Simulation summary

epsilon-FeSi, -0.8% (001) biaxial strain
functional: HSEsol
calculated smallest direct gap: 1.452 eV
observed: unstrained FeSi (P213): smallest direct gap = 0.08 eV (single crystal, 4.2 K, infrared reflectivity and THz spectroscopy)